Computed values

tetragonal ZnAl2Se4 [I-4, no. 82]
functional: QSGW with the vertex
band gap by QSGW with the vertex: 4.10 eV
least direct gap by QSGW with the vertex: 4.10 eV
experiment: band gap 3.68 eV (single crystal, 10 K, direct, from A exciton series limit, E||c, excitonic reflection spectra), band gap 3.52 eV (13 K, optical energy gap)

CaAl2Si2-type BaMg2As2 [P-3m1]
functional: QSGW with the vertex
band gap by QSGW with the vertex: 2.17 eV
least direct gap by QSGW with the vertex: 2.65 eV

tetradymite (Bi2Te2S) [R-3m, no. 166]
functional: QSGW with the vertex
band gap by QSGW with the vertex: 0.68 eV
least direct gap by QSGW with the vertex: 0.68 eV
experiment: band gap 0.22 eV (polycrystal, from the Seebeck coefficient against temperature)

orthorhombic LaRhS3 [Pnma, no. 62]
functional: QSGW with the vertex
band gap by QSGW with the vertex: 1.28 eV
least direct gap by QSGW with the vertex: 1.33 eV

monoclinic Y4SeS5 [C2/m, no. 12]
functional: QSGW with the vertex
band gap by QSGW with the vertex: 2.12 eV
least direct gap by QSGW with the vertex: 2.12 eV

tetragonal CdBe4Te5 [I-4, no. 82]
functional: QSGW with the vertex
band gap by QSGW with the vertex: 3.34 eV
least direct gap by QSGW with the vertex: 3.77 eV

zinc-blende GaP [F-43m]
functional: QSGW with the vertex
band gap by QSGW with the vertex: 2.46 eV
least direct gap by QSGW with the vertex: 2.89 eV
experiment: band gap 2.24 eV (300 K), smallest direct gap 2.76 eV (300 K)